copper tungstate (CuWO4) (P-1); r²SCAN+U; volume 12.2 A^3/atom; vs experimental value: volume 11.02 Å³/atom (diffraction)
Mg3Mn3(AsO4)4 (P21/c); r²SCAN+U; volume 12.8 A^3/atom
Tl2RhBr6 (Fm-3m); r²SCAN+rVV10; volume 28.5 A^3/atom
Cd2BiI (I-42d); r²SCAN+rVV10; volume 38.8 A^3/atom
Na2Li2ZrO4 (C2/m); DFT-r2SCAN; volume 12.0 A^3/atom
MgTiNi2 (P4/mmm); DFT-r2SCAN; volume 13.8 A^3/atom
PmBr2Cl (Cmcm); r²SCAN+rVV10; volume 28.3 A^3/atom
GdY2SbO7 (Cmcm); DFT-r2SCAN; volume 13.3 A^3/atom
Y2CoNi3Ge4 (P-4m2); DFT-r2SCAN; volume 15.8 A^3/atom
NiIr (I4_1/amd); DFT-r2SCAN; volume 12.4 A^3/atom
Mg2Ag7Al2 (Imm2); DFT-r2SCAN; volume 17.4 A^3/atom
SrCuZn(PO4)2 (P-1); DFT-r2SCAN; volume 11.7 A^3/atom
Hf2Rh (I4/mmm); DFT-r2SCAN; volume 18.6 A^3/atom
KCa3SbO6 (R-3c); DFT-r2SCAN; volume 13.7 A^3/atom
Ce3Cu3Sb4 (I-43d); DFT-r2SCAN; volume 23.6 A^3/atom
Co3CuAl4 (P4/mmm); DFT-r2SCAN; volume 11.8 A^3/atom